DFT results

Formula & Symmetry & Method & Result & experiment \\
\hline
ZrVSi2O7 & C2 & r²SCAN+U & elastic constant C46 19.7 GPa & - \\
MgIn₂Bi & P4/mmm, No. 123 & r²SCAN+rVV10 & average QTAIM atomic volume of Mg 9.1 Å^3; average QTAIM atomic volume of In 27.8 Å^3; average QTAIM atomic volume of Bi 40.1 Å^3 & - \\
TaCr₃Pt₁₂ & P4/mmm, No. 123 & DFT-r2SCAN & magnetic moment 0.6 μB/atom & - \\
CaIrAl2 & Pnma & DFT-r2SCAN & interband ε_2 at 3 eV 11; interband ε_2 at 5 eV 6.8 & - \\
Zr₆In₅Ga & Immm, No. 71 & DFT-r2SCAN & Zr 4d PDOS at E_F (states/eV/Zr atom) 0.86; In 5s PDOS at E_F (states/eV/In atom) 0.025; In 5p PDOS at E_F (states/eV/In atom) 0.16; Ga 4s PDOS at E_F (states/eV/Ga atom) 0.018; Ga 4p PDOS at E_F (states/eV/Ga atom) 0.18 & - \\
NaPb2InI6 & R3 & r²SCAN+rVV10 & Na–I nearest-neighbor distance 3.17 angstrom; Pb–I nearest-neighbor distance 3.18 angstrom; In–I nearest-neighbor distance 3.36 angstrom & - \\
Ruddlesden-Popper SrGd₂Al₂O₇ & - & DFT-r2SCAN & B/G 1.64; v_l 7.00 km/s; transverse sound velocity 4.06 km/s; Debye-averaged speed of sound 4.50 km/s; Debye temperature θ_D 597 K; minimum lattice thermal conductivity 1.7 W m⁻¹ K⁻¹ & mean speed of sound 4.596 km/s (polycrystal, 95.5% dense, ultrasonic); SrGd2Al2O7 (alloy, I4/mmm): Debye temperature 590 K (95.5% dense, from elastic constants, from ultrasonic sound velocities) \\
Ba2IrCuN & P4/mmm & r²SCAN+rVV10 & average QTAIM atomic volume of Ba 26.4 Å^3; average QTAIM atomic volume of Ir 27.7 Å^3; average QTAIM atomic volume of Cu 29.3 Å^3; average QTAIM atomic volume of N 11.9 Å^3 & - \\